How well do first-principles methods describe Sr4Ti5Si4O22 (C2/m)?

Volume
- calculated, DFT-r2SCAN: 12.16 Å³/atom
- calculated, r2SCAN+U: 12.18 Å³/atom
- calculated, r2SCANh: 12.07 Å³/atom
- measured: 12.09 Å³/atom (diffraction)